Q: What does hybrid DFT (HSE06) give for thallium tetrafluoroaluminate in P4/mmm, no. 123?
A: The theoretical energy band gap is 5.5 eV.

Task: estimate the DFT (r2SCAN) result for Sn3SiO8 in P3221, no. 154.
Answer: theoretical energy band gap 2.7 eV

Task: estimate the DFT (r2SCAN) result for PbNbO3 in Imma, no. 74.
Answer: theoretical energy band gap 0.0 eV

Q: What does DD-RSH-CAM give for potassium dititanate in C2/m, no. 12?
A: The theoretical energy band gap is 7.2 eV.

Q: What does DFT (r2SCAN) give for orthorhombic copper germanium selenide?
A: The theoretical energy band gap is 0.0 eV.
Experimentally, it has a band gap of 0.8 eV (thermal gap).

Q: What does DFT (r2SCAN) give for Ba4AlSi3 in Pmm2?
A: The theoretical energy band gap is 0.0 eV.

Q: What does DFT (r2SCAN) give for SrSi2O5 in Cmce, no. 64?
A: The theoretical energy band gap is 5.2 eV.

Q: What does hybrid DFT (HSE06) give for Hg2ZnSe3 in Cc, no. 9?
A: The theoretical energy band gap is 0.5 eV.

Q: What does DD-RSH-CAM with spin-orbit coupling give for LuGaO3 in P63cm, no. 185?
A: The theoretical energy band gap is 6.0 eV.

Task: estimate the DD-r2SCANH with spin-orbit coupling result for NaTlS2 in Pna21, no. 33.
Answer: theoretical energy band gap 2.6 eV

Task: estimate the DD-r2SCANH with spin-orbit coupling result for Ag2InAlTe4 in I-4, no. 82.
Answer: theoretical energy band gap 1.4 eV

Q: What does DFT (r2SCAN) give for Sr2YAg5Se6 in C2/m?
A: The theoretical energy band gap is 1.5 eV.

Task: estimate the DFT (r2SCAN) result for NaFe3Al9 in C2/m, no. 12.
Answer: theoretical energy band gap 0.0 eV

Q: What does hybrid DFT (HSE06) give for AgAuS2 in C2/m, no. 12?
A: The theoretical energy band gap is 0.6 eV.

Task: estimate the HSE06+D3 result for zirconium dichloride in P63/mmc, no. 194.
Answer: theoretical energy band gap 1.3 eV

Q: What does hybrid DFT (HSE06) give for Sr3Fe2O5 in Immm, no. 71?
A: The theoretical energy band gap is 2.1 eV.

Q: What does hybrid DFT (HSE06) give for magnesium dodecaboride in Fm-3m, no. 225?
A: The theoretical energy band gap is 1.1 eV.

Task: estimate the DFT (r2SCAN) result for Bi2Ti4O11 in C2/c.
Answer: theoretical energy band gap 2.6 eV
Experiment gives it an optical gap of 3.24 eV (monoclinic, powder, UV-Vis diffuse reflectance).

Q: What does DFT (r2SCAN) give for Ho2Ir2Si in Immm (remark: 4f levels left out)?
A: The theoretical energy band gap is 0.0 eV.

Q: What does DFT (r2SCAN) give for Sm2Pt3Ga5 in Ibam, no. 72 (remark: 4f levels left out)?
A: The theoretical energy band gap is 0.0 eV.

Task: estimate the hybrid DFT (HSE06) result for LiSnTe2 in C2/c, no. 15.
Answer: theoretical energy band gap 0.0 eV

Task: estimate the DFT (r2SCAN) result for InSiO3 in P-31m, no. 162.
Answer: theoretical energy band gap 3.6 eV

Task: estimate the DFT (r2SCAN) result for Ba4P in Fdd2, no. 43.
Answer: theoretical energy band gap 0.0 eV

Task: estimate the G0W0 with spin-orbit coupling result for GaAlN2 in P3m1, no. 156.
Answer: theoretical energy band gap 4.7 eV

Task: estimate the DFT (r2SCAN) result for B2 YMg.
Answer: theoretical energy band gap 0.0 eV

Task: estimate the hybrid DFT (HSE06) result for PbCu2O2 in C2/c.
Answer: theoretical energy band gap 1.8 eV
In the lab, PbCu2O2 (C2/c) shows a band gap of 1.7 eV (powder, optical measurement).

Q: What does hybrid DFT (HSE06) give for ScAlCO in P63mc, no. 186?
A: The theoretical energy band gap is 2.2 eV.

Q: What does r2SCAN+rVV10 give for Sn6SiO8 in P63mc?
A: The theoretical energy band gap is 1.9 eV.

Task: estimate the hybrid DFT (HSE06) result for Th2(CN2)N2 in P-3m1, no. 164.
Answer: theoretical energy band gap 3.1 eV

Task: estimate the hybrid DFT (HSE06) result for KLiZn3O4 in Cm, no. 8.
Answer: theoretical energy band gap 3.4 eV

Task: estimate the hybrid DFT (HSE06) result for LiVN2 in Pna21.
Answer: theoretical energy band gap 2.3 eV

Q: What does hybrid DFT (HSE06) give for AgInSnS4 in Imma?
A: The theoretical energy band gap is 1.4 eV.